r2SCAN+rVV10 gives YRhGaSb3 (yttrium rhodium gallium antimonide) (Cmcm, #63) a volume of 22.1 Å³ per atom.
r2SCAN predicts that the Mn-Fe-Pd compound MnFe2Pd (P4/mmm, #123) has a volume of 13.4 Å³ per atom.
r2SCAN+rVV10 gives In5AsP4 (P21, #4) a volume of 26.0 Å³ per atom.
r2SCAN+rVV10 gives InCr2BS6 (P21/m, #11) a volume of 18.9 Å³ per atom.
r2SCAN gives the Ti-Cu-Be compound Ti2CuBe3 (P63/mmc, #194) a volume of 11.6 Å³ per atom.
r2SCANh gives CaLaSc2Ta4O12 (Pmmm) a volume of 12.5 Å³ per atom.
r2SCAN+rVV10 gives GeS3 (P21/c, #14) a volume of 26.2 Å³ per atom.
r2SCAN predicts that BaZnSbTe4 (C2/m, #12) has a volume of 38.1 Å³ per atom.
r2SCAN+rVV10 predicts that GaAl2MoTe6 (gallium aluminum molybdenum telluride) (P1, #1) has a volume of 30.4 Å³ per atom.
r2SCAN+rVV10 gives MgC (magnesium carbide) (P42/mnm, #136) a volume of 14.4 Å³ per atom.
r2SCAN+rVV10 predicts that Sn2Nb2O5 (tin niobium oxide) (P21, #4) has a volume of 16.5 Å³ per atom.
r2SCAN gives Y4CoSi2 (yttrium cobalt silicide) (Pnma, #62) a volume of 24.0 Å³ per atom.
r2SCAN+rVV10 predicts that Ta2Bi2O (P-1) has a volume of 22.9 Å³ per atom.
r2SCAN+U predicts that La2MgGeO6 (R3, #146) has a volume of 11.8 Å³ per atom.
In the lab, HBO2 (P21/c) shows a volume of 8.79 Å³/atom (183 K, diffraction). r2SCAN+rVV10 predicts that HBO2 (Pna21) has a volume of 6.7 Å³ per atom.
r2SCAN gives Fe4Ni3PtSi16 (I4/mmm) a volume of 13.1 Å³ per atom.
r2SCAN+rVV10 predicts that Pb2TiO6 (lead titanium oxide) (Pca21, #29) (no spin) has a volume of 12.2 Å³ per atom.
r2SCAN gives Sr3ScInSb4 (strontium scandium indium antimonide) (P212121, #19) a volume of 34.4 Å³ per atom.
r2SCAN+rVV10 predicts that NiSi2S5 (Cmcm, #63) has a volume of 20.1 Å³ per atom.
r2SCAN gives Al2V2O7 (aluminum vanadium oxide) (P-1, #2) (no spin) a volume of 9.2 Å³ per atom.
r2SCAN gives Ti2C (P-3m1) a volume of 13.3 Å³ per atom.
r2SCAN+U gives Cs23Ba3GdNi4F48 (P1, #1) a volume of 22.8 Å³ per atom.
r2SCAN predicts that Ruddlesden-Popper Sr2HfO4 (I4/mmm) has a volume of 15.2 Å³ per atom.
r2SCAN predicts that Pr4RuPt7 (R-3m) has a volume of 19.5 Å³ per atom.
r2SCAN+rVV10 gives Ge2MoO7 (P21/c) a volume of 10.3 Å³ per atom.
r2SCAN predicts that Sc6Si (scandium silicide) (P-3m1, #164) has a volume of 23.4 Å³ per atom.
r2SCAN gives the Cr-Ru-Rh compound CrRu2Rh2 (R-3m, #166) a volume of 13.6 Å³ per atom.
Experimentally, SrVO3 (Pm-3m) has a volume of 11.35 Å³/atom (diffraction). r2SCAN gives SrVO3 (P63/mmc) a volume of 11.7 Å³ per atom.
r2SCAN gives BaBi2O5 (barium bismuth oxide) (Cmcm, #63) a volume of 17.7 Å³ per atom.
r2SCAN gives BaW2O7 (barium tungsten oxide) (P21/c, #14) a volume of 14.4 Å³ per atom.
r2SCAN+rVV10 gives ScReAs3 (scandium rhenium arsenide) (Pnma, #62) (no spin) a volume of 18.0 Å³ per atom.
r2SCAN+rVV10 predicts that ZnHfRuO6 (zinc hafnium ruthenium oxide) (P212121, #19) has a volume of 11.1 Å³ per atom.